First-principles data

compound & space group & measured & theory & result \\
\hline
delta′-NbN & P63/mmc & NbN (hexagonal epsilon-NbN, P63/mmc): bulk modulus = 360 GPa (powder, synchrotron XRD in diamond-anvil cell) & r2SCAN & bulk modulus 334 GPa \\
cubic SrPd$_3$O$_4$ & Pm$\bar{3}$n & - & r²SCANh & density 7.93 g/cm³; energy above competing phases -70 meV/atom \\